Calculated properties

crystal	symmetry	case	theory	remark	result	experimental value
Zr3PbC	Cmcm	+0.8% biaxial strain in the (010) plane	r2SCAN meta-GGA	-	length of lattice vector a 3.482 angstrom; unit-cell edge length b 12.19 angstrom; cell length c 9.254 angstrom; density 8.338 g/cm³; avg. NN distance r_NN 2.468 angstrom; minimum first-shell coordination distance d_min of C 2.304 angstrom	-
MgSiO3 ilmenite	-	-	HSE06 hybrid DFT	-	length of lattice vector a 4.724 angstrom; cell length c 13.55 angstrom; density 3.820 g/cm³; avg. NN distance r_NN 1.808 angstrom; minimum first-shell coordination distance d_min of Si 1.763 angstrom; d_max from Si to its first coordination shell 1.821 angstrom	a = 4.729, c = 13.559 Å (diffraction), density 3.81 g/cm³ (ilmenite type, from unit cell)
vanadium selenide VSe2	R3m	at 0.5 GPa	r²SCAN+D3(BJ)	-	length of lattice vector a 3.324 angstrom; cell length c 18.84 angstrom; density 5.771 g/cm³; avg. NN distance r_NN 2.486 angstrom; average Se-site bond length (3 nearest neighbors) 2.486 angstrom	-
C4H6As10	P2_1/c	at 1 GPa	r²SCAN+D3(BJ)	-	length of lattice vector a 3.965 angstrom; unit-cell edge length b 15.26 angstrom; cell length c 10.64 angstrom; density 4.146 g/cm³; avg. NN distance r_NN 1.690 angstrom; minimum first-shell coordination distance d_min of As 1.510 angstrom	-
MgRh4Al3 intermetallic	Cmmm	+1.5% biaxial strain in the (001) plane	r2SCAN meta-GGA	-	length of lattice vector a 6.096 angstrom; unit-cell edge length b 12.19 angstrom; cell length c 2.961 angstrom; density 7.801 g/cm³; avg. NN distance r_NN 2.594 angstrom; minimum first-shell coordination distance d_min of Rh 2.578 angstrom	-
In5GaN5As	Cm	-1% biaxial strain in the (001) plane	r2SCAN meta-GGA	-	length of lattice vector a 13.34 angstrom; unit-cell edge length b 3.542 angstrom; cell length c 8.632 angstrom; density 6.660 g/cm³; avg. NN distance r_NN 2.148 angstrom; minimum first-shell coordination distance d_min of Ga 2.012 angstrom	-
Ga5AlN3As3	P3m1	-1.2% biaxial strain in the (0001) plane	r2SCAN meta-GGA	-	length of lattice vector a 3.526 angstrom; cell length c 18.09 angstrom; density 5.477 g/cm³; avg. NN distance r_NN 2.085 angstrom; minimum first-shell coordination distance d_min of N 1.954 angstrom; d_max from N to its first coordination shell 2.103 angstrom	-
strontium lanthanum nitride Sr5LaN4	C2/m	+0.5% biaxial strain in the (100) plane	r2SCAN meta-GGA	-	length of lattice vector a 16.59 angstrom; unit-cell edge length b 3.816 angstrom; cell length c 7.805 angstrom; density 4.332 g/cm³; avg. NN distance r_NN 2.566 angstrom; minimum first-shell coordination distance d_min of Sr 2.519 angstrom	-
AuAg8 intermetallic	I4/mmm	+0.5% biaxial strain in the (001) plane	r2SCAN meta-GGA	-	length of lattice vector a 8.778 angstrom; cell length c 4.060 angstrom; density 11.25 g/cm³; avg. NN distance r_NN 2.897 angstrom; minimum first-shell coordination distance d_min of Ag 2.896 angstrom; d_max from Ag to its first coordination shell 2.929 angstrom	-
Cu5PdNi2 intermetallic	I4/mmm	-	r2SCAN meta-GGA	-	length of lattice vector a 3.606 angstrom; cell length c 14.30 angstrom; density 9.671 g/cm³; avg. NN distance r_NN 2.493 angstrom	-
Ba3Sc2Cr2As2O5	I4/mmm	-	r2SCAN meta-GGA	-	length of lattice vector a 4.171 angstrom; cell length c 28.96 angstrom; density 5.509 g/cm³; avg. NN distance r_NN 2.352 angstrom; minimum first-shell coordination distance d_min of As 2.556 angstrom; d_max from As to its first coordination shell 2.556 angstrom	-
VNbCN	C2/m	at 12 GPa	r2SCAN meta-GGA	-	length of lattice vector a 10.03 angstrom; unit-cell edge length b 3.013 angstrom; cell length c 5.218 angstrom; density 7.270 g/cm³; avg. NN distance r_NN 2.052 angstrom; minimum first-shell coordination distance d_min of Nb 2.083 angstrom	-
Zr4S5Se2Te	P3m1	-	r²SCAN+D3(BJ)	-	length of lattice vector a 3.633 angstrom; cell length c 25.48 angstrom; density 4.623 g/cm³; avg. NN distance r_NN 2.640 angstrom; minimum first-shell coordination distance d_min of Se 2.692 angstrom; d_max from Se to its first coordination shell 2.692 angstrom	-
SeO2Cl2	Fdd2	at 2 GPa	r²SCAN+D3(BJ)	-	length of lattice vector a 9.760 angstrom; unit-cell edge length b 13.52 angstrom; cell length c 6.011 angstrom; density 3.046 g/cm³; avg. NN distance r_NN 1.818 angstrom; minimum first-shell coordination distance d_min of Se 1.604 angstrom	-
calcium vanadium oxide CaV2O4	Cmcm	-	DFT (PBEsol)	not the ground state; doubtful	length of lattice vector a 3.119 angstrom; unit-cell edge length b 9.179 angstrom; cell length c 9.672 angstrom; density 4.940 g/cm³; avg. NN distance r_NN 1.990 angstrom	-
C3H5N9	P-1	+3% biaxial strain in the (001) plane	HSE06+D3	-	length of lattice vector a 5.035 angstrom; unit-cell edge length b 6.057 angstrom; cell length c 11.77 angstrom; density 1.608 g/cm³; avg. NN distance r_NN 1.185 angstrom; minimum first-shell coordination distance d_min of N 1.014 angstrom	-
Ag4Au5Zn intermetallic	P2/m	-	r2SCAN meta-GGA	-	length of lattice vector a 7.143 angstrom; unit-cell edge length b 2.898 angstrom; cell length c 8.464 angstrom; density 14.41 g/cm³; avg. NN distance r_NN 2.798 angstrom; ∠(a, c) of the conventional cell 103.1 degrees	-
zinc indium aluminum oxide Zn2InAl3O8	Cm	-	r2SCAN meta-GGA	-	length of lattice vector a 17.05 angstrom; unit-cell edge length b 3.142 angstrom; cell length c 5.488 angstrom; density 5.166 g/cm³; avg. NN distance r_NN 1.908 angstrom; ∠(a, c) of the conventional cell 96.51 degrees	-
Ge3Si2C	P3m1	-	r2SCAN meta-GGA	-	length of lattice vector a 3.693 angstrom; cell length c 18.49 angstrom; density 4.350 g/cm³; avg. NN distance r_NN 2.189 angstrom; minimum first-shell coordination distance d_min of Si 1.920 angstrom; d_max from Si to its first coordination shell 2.416 angstrom	-
cobalt platinum palladium silicide CoPtPdSi3	P4mm	at 5 GPa	r2SCAN meta-GGA	-	length of lattice vector a 2.869 angstrom; cell length c 9.155 angstrom; density 9.796 g/cm³; avg. NN distance r_NN 2.498 angstrom; minimum first-shell coordination distance d_min of Co 2.384 angstrom; d_max from Co to its first coordination shell 2.395 angstrom	-
Pt5S3Se6Te	P3m1	+2.25% biaxial strain in the (0001) plane	r²SCAN+D3(BJ)	-	length of lattice vector a 3.796 angstrom; cell length c 24.46 angstrom; density 9.099 g/cm³; avg. NN distance r_NN 2.509 angstrom; minimum first-shell coordination distance d_min of S 2.464 angstrom; d_max from S to its first coordination shell 2.487 angstrom	-
Pb4CdS3Se2	I4/mmm	-	HSE06 hybrid DFT	-	length of lattice vector a 4.264 angstrom; cell length c 29.65 angstrom; density 7.363 g/cm³; avg. NN distance r_NN 2.753 angstrom; minimum first-shell coordination distance d_min of Se 2.685 angstrom; d_max from Se to its first coordination shell 3.323 angstrom	-
PaRu2In intermetallic	Fm-3m	-	DFT (PBEsol)	-	length of lattice vector a 6.601 angstrom; density 12.65 g/cm³; avg. NN distance r_NN 2.858 angstrom; minimum first-shell coordination distance d_min of Pa 2.858 angstrom; d_max from Pa to its first coordination shell 2.858 angstrom	-
MoRu6 intermetallic	C2/m	-2.4% biaxial strain in the (001) plane	r2SCAN meta-GGA	-	length of lattice vector a 8.349 angstrom; unit-cell edge length b 3.715 angstrom; cell length c 6.176 angstrom; density 12.32 g/cm³; avg. NN distance r_NN 2.629 angstrom; minimum first-shell coordination distance d_min of Mo 2.645 angstrom	-
anti-rutile Ti2N	-	-4.5% uniaxial strain along [001]	r2SCAN meta-GGA	-	length of lattice vector a 4.982 angstrom; cell length c 2.886 angstrom; density 5.087 g/cm³; avg. NN distance r_NN 2.033 angstrom; minimum first-shell coordination distance d_min of N 2.033 angstrom; d_max from N to its first coordination shell 2.090 angstrom	unstrained Ti2N (P42/mnm): a = 4.945, c = 3.034 Å (database), density 4.913 g/cm³ (X-ray density)
InAl3N4	Pm	+3% biaxial strain in the (001) plane	DFT (PBEsol)	-	length of lattice vector a 5.350 angstrom; unit-cell edge length b 3.295 angstrom; cell length c 5.478 angstrom; density 4.330 g/cm³; avg. NN distance r_NN 1.934 angstrom; minimum first-shell coordination distance d_min of Al 1.858 angstrom	-
YPd2Al3	P6/mmm	-	r2SCAN meta-GGA	-	length of lattice vector a 5.361 angstrom; cell length c 4.205 angstrom; density 6.072 g/cm³; avg. NN distance r_NN 2.691 angstrom	-
chromium boride Cr2B3	Cmcm	+0.5% uniaxial strain along [010]	r2SCAN meta-GGA	-	length of lattice vector a 2.909 angstrom; unit-cell edge length b 18.20 angstrom; cell length c 2.933 angstrom; density 5.833 g/cm³; avg. NN distance r_NN 1.909 angstrom; minimum first-shell coordination distance d_min of B 1.702 angstrom	Cr2B3 (Cmcm): a = 3.018, b = 18.13, c = 2.951 Å (powder, X-ray diffraction, on the paper's own axes); unstrained Cr2B3 (Cmcm): density 5.6 g/cm³ (theoretical density)
CuBSeS	P-4	-	r2SCAN meta-GGA	-	length of lattice vector a 5.141 angstrom; cell length c 9.347 angstrom; density 4.985 g/cm³; avg. NN distance r_NN 2.080 angstrom	-
VRh	Cmmm	-2.25% uniaxial strain along [010]	r2SCAN meta-GGA	-	length of lattice vector a 5.803 angstrom; unit-cell edge length b 6.551 angstrom; cell length c 2.806 angstrom; density 9.579 g/cm³; avg. NN distance r_NN 2.481 angstrom; minimum first-shell coordination distance d_min of V 2.347 angstrom	-
Sc2Se2Te	Immm	+0.5% biaxial strain in the (001) plane	HSE06 hybrid DFT	-	length of lattice vector a 3.990 angstrom; unit-cell edge length b 5.393 angstrom; cell length c 12.62 angstrom; density 4.593 g/cm³; avg. NN distance r_NN 2.734 angstrom; minimum first-shell coordination distance d_min of Te 2.907 angstrom	-
BeHg3TeS3	Amm2	-	HSE06 hybrid DFT	-	length of lattice vector a 4.162 angstrom; unit-cell edge length b 8.149 angstrom; cell length c 11.74 angstrom; density 6.963 g/cm³; avg. NN distance r_NN 2.374 angstrom	-